Calculated properties

According to MACE-MPA-0 (machine-learned potential), ZrZn₂Al (No. 123) (on the lattice of ZrZn2Ga) has a shear modulus (Hill average) of 76.15 GPa, a Young's modulus (Hill average) of 187.8 GPa, an elastic constant C11 of 204.4 GPa, an elastic constant C12 of 94.82 GPa, an elastic constant C13 of 69.70 GPa and an elastic constant C33 of 182.9 GPa.

At the GGA-PBE level, HfSiO₄ (No. 65) (at 6 GPa) shows a hole mass (harmonic mean over directions) of 1.705 m_e.

According to GGA-PBEsol, Sc2GeSiO7 (Cm) (on the lattice of Y2GeSiO7) (remark: without LO-TO splitting) has a top optical phonon of 975 cm⁻¹.

At the PET-OMat-S (machine-learned potential) level, Cr₃P (No. 121) (-3% biaxial strain in the (110) plane, other dimensions held) shows an energy relative to the unstrained cell of 38.21 meV/atom and a mean in-plane stress, positive in tension of -19.62 GPa.

At the SevenNet-0 (machine-learned potential) level, Sr₂BiTaO₆ (No. 38) shows a volume of 17 Å³ per atom.

According to GGA-PBEsol, FeSi-type RuSi has a computed smallest direct gap of 0.317 eV. In experiments on it, the band gap is 0.31 eV (activated resistivity).

At the GGA-PBE level, HfSnSi₂O₈ (No. 119) (+3% biaxial strain in the (110) plane, other dimensions held) (remark: doubtful) shows an energy relative to the unstrained cell of 27.37 meV/atom.

According to LAK, B2 ZrRu (Pm-3m) has an energy of formation of -0.8 eV per atom. Experiment gives it a formation enthalpy of -0.79 eV/atom (calorimetry).

At the GGA-PBEsol level, costibite CoSbS (Pmn21) shows a volume of 16 Å³ per atom. Experimentally, it has a volume of 17.15 Å³/atom (diffraction).

According to GGA-PBEsol, Sr₂Pb₂ZrSnTi₂O₁₂ (No. 107) (remark: doubtful) has a hole mass (harmonic mean over directions) of 1.530 m_e.

At the MACE-MPA-0 (machine-learned potential) level, HfZr₂TiO₈ (No. 21) shows a volume of 14 Å³ per atom.

At the GGA-PBE level, V₆GeGa (No. 200) shows a net moment of 0.2 μB per atom.

According to GGA-PBE, BaAg₂ZrTe₄ (No. 35) (-0.5% uniaxial strain along [010]) has a hole mass (harmonic mean over directions) of 0.565 m_e, an energy relative to the unstrained cell of 0.193 meV/atom and a uniaxial stress, positive in tension of -0.285 GPa.

At the HSE level, Sr3HfTi2O9 (P4/mmm) (+0.8% biaxial strain in the (110) plane) shows a computed band gap of 3.2 eV.

According to optB88-vdW, MgTiO₃ (No. 99) has a computed smallest direct gap of 3.224 eV. Experimentally, MgTiO3 (geikielite, R-3) has a band gap of 3.7 eV.

At the GLLB-SC level, Zn₂SnSiO₆ (No. 146) (+3% biaxial strain in the (11-20) plane) shows a computed band gap of 3.6 eV.

At the PET-OMat-S (machine-learned potential) level, FeCoPtNi (No. 6) (remark: without LO-TO splitting) shows a top optical phonon of 261 cm⁻¹.

At the rigid-ion Morse (force field) level, ordered Ge₀.₂₅Si₀.₇₅O₂ (No. 12) (-0.75% biaxial strain in the (100) plane) shows an energy relative to the unstrained cell of 1.827 meV/atom and a mean in-plane stress, positive in tension of -4.577 GPa.

According to GGA-PBE, Ti₃Ni₅P₄ (No. 6) has a volume of 12 Å³ per atom.

According to PET-OMat-S (machine-learned potential), TlVCGe (R3m) has a volume of 21 Å³ per atom.

At the GGA-PBE level, marcasite FeTe₂ (+1% uniaxial strain along [010]) shows a volume of 22 Å³ per atom. When unstrained FeTe2 (Pnnm) is measured, the volume is 21.44 Å³/atom (diffraction).

At the GGA-PBE level, ZrNbMoN₃ (No. 11) (+2% uniaxial strain along [001]) shows a density of states within about 0.4 eV of the Fermi level of 0.224 states/eV per atom.

According to r2SCAN+D3(BJ)-ATM, ordered Ta₀.₄Nb₀.₆C (No. 166) has a density of states within about 0.2 eV of the Fermi level of 0.339 states/eV per atom.

At the PET-OMAD-S (machine-learned potential) level, AgPd₆AuSn₄ (No. 12) (remark: without LO-TO splitting) shows a top optical phonon of 187 cm⁻¹.

At the GGA-PBE level, Co₃Ir₂Si₁₀ (No. 166) (-1.6% biaxial strain in the (010) plane) shows a density of states within about 0.4 eV of the Fermi level of 0.331 states/eV per atom.

According to PET-OMat-S (machine-learned potential), Ag₂Cu₃NiSn₂ (No. 6) has a lowest optical phonon at the zone centre (negative if imaginary) of 54.11 cm⁻¹.

According to GGA-PBE, In₂Ga₂AlN₅ (No. 20) (+0.5% uniaxial strain along [010]) has a longest distance from N to its first shell of neighbours of 2.163 Å and a mean transverse strain of -0.185 %.

According to mBJ, Pb₂ZrSnO₆ (No. 8) (remark: doubtful) has a hole mass (harmonic mean over directions) of 1.281 m_e.

At the PBEsol0 level, wurtzite InAs (P63mc) shows a computed smallest direct gap of 0.971 eV. Experiment gives InAs (wurtzite, P63mc) a band gap of 0.44 eV (nanostructure, 300 K, polarized photocurrent spectroscopy).

At the HSE level, La₂Zr₂O₇ (No. 227) shows a computed smallest direct gap of 5.601 eV.

At the PET-OMat-S (machine-learned potential) level, cubic SnTe (at 1.5 GPa) shows a volume of 32 Å³ per atom. Measurements on SnTe (Fm-3m) at ambient pressure find a volume of 31.55 Å³/atom (diffraction).

According to PET-OMAD-S (machine-learned potential), ordered CdS₀.₈₇₅Se₀.₁₂₅ (No. 156) (+3% uniaxial strain along [1-100]) has a volume of 25 Å³ per atom.